Calculated properties

triclinic Si8Se7S (No. 2)
functional: HSE06
calculated band gap including spin-orbit coupling: 0.54 eV

Cs3ZnBr5 (I4/mcm), start: r²SCAN
functional: G0W0@r²SCAN
lowest direct Eg^QP (G0W0 from r2SCAN): 6.64 eV
direct QP gap minus fundamental QP gap (G_0W_0 from r2SCAN): 0.00 eV

Ag2MgSiS4 (Pc), carriers: holes
functional: HSE06
hole mass mh along the lowest-mass direction with the HSE06 hybrid functional: 1.17 m_e
mh* in the heaviest direction (HSE06): 2.26 m_e
assured HSE06 hole DOS effective mass: 1.28 m_e
valence band complexity factor Nv*K* from HSE06: 0.8
assured Nv*K* for holes (HSE06): 0.8
smallest HSE06 direct gap between the top two valence bands near the band edge: 0.02 eV

trigonal Sc2TeO6 (10-10) surface (No. 150)
functional: r2SCAN
surface energy per unit area: 1.50 J/m^2

monoclinic Gd24ScGa7O48 (111) surface (No. 8)
functional: r2SCAN
surface energy per unit area: 1.28 J/m^2

In5As3S3 (Pmm2)
functional: HSE06
calculated band gap: 1.00 eV

beta-HfNBr
functional: optB86b-vdW
ρ_calc: 8.18 g cm⁻³
decomposition energy ΔEd (compound minus competing phases): -148 meV/atom

hexagonal Zr5Sn3Se (11-22) surface (No. 193)
functional: r2SCAN
workfunction: 3.96 eV

orthorhombic Ca2Ni3Si2 (101) surface (No. 51), ISPIN = 1
functional: r2SCAN
workfunction: 3.09 eV

tetragonal Ni3Pt4Ga (114) surface (No. 139)
functional: LDA
workfunction: 5.60 eV

triclinic Sn(SCN)2 (No. 2)
functional: r²SCAN+rVV10
cell volume per atom: 19.5 Å³/atom
experimental value: volume 19.85 Å³/atom (diffraction)

monoclinic In2Se5 (No. 12), Mn_In
functional: r²SCAN+rVV10, against HSE06's band edges
donor level below the CBM: 1.25 eV
acceptor ionisation energy (EA − EV): 0.28 eV
deepest defect energy level (above the VBM or below the CBM, whichever is closer): 0.28 eV

orthorhombic Li2Si3O7 (No. 57)
functional: G0W0@r²SCAN
calculated G₀W₀ quasiparticle band gap: 9.10 eV

triclinic Cu8Ti15SiO40 (No. 1)
functional: HSE06
remark: the magnetic order is undecided
largest site-resolved magnetic moment: 0.76 Bohr magnetons
magnetization: 0.00 T
energy gain of the FM state over the most stable alternative spin configuration: -7 meV per magnetic atom

cubic Ni3Ga (No. 221)
functional: r2SCAN
root-mean-square Fermi speed ⟨v_F²⟩^(1/2): 4.01 10⁵ m/s
a-axis plasma frequency: 4.35 eV
b-axis plasma energy ħω_p: 4.35 eV
ωp,c: 4.35 eV

tetragonal TcZn8Si7Sb16 (No. 82)
functional: PBEsol
ΔHf: 0.12 eV/atom

tetragonal YTi2Ga4 (No. 139)
functional: r2SCAN
shear modulus μ: 62 GPa
E: 155 GPa

monoclinic Li2Ta3N5 (No. 12)
functional: r2SCAN
ΔHf: -1.30 eV/atom

cubic PbPtTe (100) surface (No. 198)
functional: r2SCAN
surface energy per unit area: 0.59 J/m^2

rhombohedral Mn3CoSi4 (No. 146)
functional: r2SCAN
shear modulus μ: 107 GPa
E: 269 GPa

ZrW2O8 (C2/c)
functional: G0W0@r²SCAN
calculated difference between the direct and fundamental G0W0 band gaps without excitonic effects: 0.02 eV

defect chalcopyrite HgGa2Se4 (I-4), (100) surface
functional: r²SCAN+rVV10
electron affinity (semilocal DFT): 5.05 eV
semilocal ionization energy: 6.46 eV

tetragonal MgZnSnO4 (No. 91)
functional: G0W0 with spin-orbit coupling
calculated band gap: 4.73 eV

cubic ScPt7 (No. 225), neutral v_Pt
functional: r²SCAN with the RPA's correction
V_Pt formation energy (RPA-corrected): 1.47 eV

hexagonal Ti2MnFe3 (No. 194), temperature: 1200
functional: PET-OMat, by classical dynamics at 300 K
linear thermal expansion coefficient at 300 K from molecular dynamics with a universal interatomic potential: 11.2 ×10⁻⁶ K⁻¹

yavapaiite-type BaTi(PO4)2
functional: r2SCAN
ΔHf: -2.98 eV/atom

rhombohedral Na2ZrCl6 (No. 148)
functional: HSE06+D3
cell volume per atom: 24.8 Å³/atom

trigonal Ti3NiZn2 (11-21) surface (No. 164)
functional: r²SCAN+rVV10
surface energy per unit area: 2.23 J/m^2

monoclinic CdAu2GeTe2Se2 (No. 5)
functional: r²SCAN+rVV10
magnetization M: 0.00 Bohr magnetons per atom

B19 MoIr (100) surface
functional: RPBE
hydrogen adsorption energy calculated with the RPBE functional: -0.664 eV

L12 CoPt3 (111) surface
functional: r2SCAN
ΔE_ads of undissociated H2S at the r²SCAN level: -0.67 eV

monoclinic Mg7Zn16GeS24 (No. 6), gap: own, wavelength: 589, thickness: 500
functional: r²SCAN with independent particles and r²SCANh's gap, where absorption reaches 1 per μm
remark: by direct transitions alone, 0.47 eV above the indirect gap
optical absorption edge taken at α = 1 μm⁻¹: 3.06 eV